Computed values

Q: What does PET-OMAD-S (machine-learned potential) give for Al2BP3 in C2221 (ordered C2 structure)?
A: The volume is 17 Å³/atom.

Q: What does SevenNet-l3i5 (machine-learned potential) give for TaNbC2 in P-6m2 (biaxially strained by +0.8% in the (0001) plane)?
A: The volume is 13 Å³/atom.

Measurements on unstrained SrRuO3 (Pnma) find a volume of 12.08 Å³/atom (diffraction).
Q: What does r²SCAN give for tetragonal perovskite SrRuO3 in I4/mcm (biaxially strained by +1.5% in the (110) plane)?
A: The volume is 12 Å³/atom.

In the lab, In2Si2O7 (C2/m) shows a volume of 11.89 Å³/atom (300 K, diffraction).
Task: estimate the PET-OMat-S (machine-learned potential) result for In2Si2O7 in C2/m.
Answer: volume 12 Å³/atom

Task: estimate the LDA result for ZrTa3AlC5 in R3m (-0.75% uniaxial strain along [0001]).
Answer: volume 11 Å³/atom

Task: estimate the PBE+D3(BJ) result for NbMoSSe3 in P3m1 (uniaxially strained by +1% along [1-100]).
Answer: volume 20 Å³/atom

Task: estimate the PBEsol result for WSiC2 in P3m1 (P3m1-ordered, unlike-pair fraction 12%).
Answer: volume 11 Å³/atom

Q: What does PBE+D3(BJ) give for BiSb3SeTe5 in R3m?
A: The volume is 31 Å³/atom.

Q: What does LDA give for luzonite-type InGa3P4 in P-43m?
A: The volume is 21 Å³/atom.

Q: What does CHGNet 0.3.0 (machine-learned potential) give for BaSrTi2O6 in Fm-3m (-1.2% biaxial strain in the (110) plane)?
A: The volume is 13 Å³/atom.

Q: What does PBE give for PbSnSTe in Pmmn (+2.4% uniaxial strain along [001])?
A: The volume is 30 Å³/atom.

Q: What does PET-OMat-S (machine-learned potential) give for Hf2Nb2TiC5 in I4mm (at 2 GPa)?
A: The volume is 12 Å³/atom.

Q: What does PBE give for WMoN in I41md (uniaxially strained by -1% along [110])?
A: The volume is 12 Å³/atom.

Task: estimate the PBEsol result for YScSi2O7 in C2 (C2-ordered, unlike-pair fraction 100%).
Answer: volume 12 Å³/atom

Q: What does MACE-MPA-0 (machine-learned potential) give for ScInGa2O6 in R3 (uniaxially strained by -1.2% along [1-100])?
A: The volume is 11 Å³/atom.

Task: estimate the PBEsol result for HfZr3N4 in Cmmm (-0.8% biaxial strain in the (010) plane).
Answer: volume 12 Å³/atom

Task: estimate the LDA result for Tl2Al2SO3 in R-3m.
Answer: volume 19 Å³/atom

When unstrained Zr2CS (P63/mmc) is measured, the volume is 15.12 Å³/atom (diffraction).
Task: estimate the PET-OMAD-S (machine-learned potential) result for Zr2CS MAX phase (biaxially strained by -1.2% in the (11-20) plane).
Answer: volume 15 Å³/atom

Experiment gives ZnGeN2 (Pna21) a volume of 11.40 Å³/atom (diffraction).
Task: estimate the AM05 result for ZnGeN2 in Pmc21.
Answer: volume 11 Å³/atom

Task: estimate the PBE result for Y3Fe6Si2 in Im-3m.
Answer: volume 16 Å³/atom

Q: What does MACE-MPA-0 (machine-learned potential) give for K2PbO2 in Immm?
A: The volume is 23 Å³/atom.

Task: estimate the PET-OMat-S (machine-learned potential) result for Sc2InGa3N6 in Pm.
Answer: volume 11 Å³/atom

Q: What does EAM (force field) give for Co3Fe in C2/m?
A: The volume is 11 Å³/atom.

Task: estimate the PBEsol result for Cu2Cd in P63/mmc (-2% uniaxial strain along [11-20]).
Answer: volume 14 Å³/atom

Q: What does PBE give for TiV2NbO8 in Pmmm (uniaxially strained by -0.8% along [100])?
A: The volume is 11 Å³/atom.

As measured, Te (P3121) has a volume of 33.77 Å³/atom (diffraction).
Q: What does LDA give for trigonal Te?
A: The volume is 32 Å³/atom.

Task: estimate the PBE result for CdHgSe2 in R3m.
Answer: volume 30 Å³/atom

When NaMgF3 (Pnma) is measured, the volume is 11.16 Å³/atom (75 K, diffraction).
Task: estimate the PET-MAD-S 1.6 (machine-learned potential) result for CaIrO3-type NaMgF3 (relaxed from Cmcm).
Answer: volume 11 Å³/atom

Q: What does PBEsol give for AgCu2Al in F-43m?
A: The volume is 13 Å³/atom.

Task: estimate the GFN1-xTB (tight binding) result for NbMoS2Se2 in P3m1.
Answer: volume 18 Å³/atom

Task: estimate the PBE result for InAlSb2 in R3m (pressure: 1 GPa).
Answer: volume 32 Å³/atom

In the lab, CuS2 (P21) shows a volume of 15.46 Å³/atom (293 K, diffraction).
Task: estimate the PBE+D3(BJ) result for CuS2 in P63/mmc.
Answer: volume 17 Å³/atom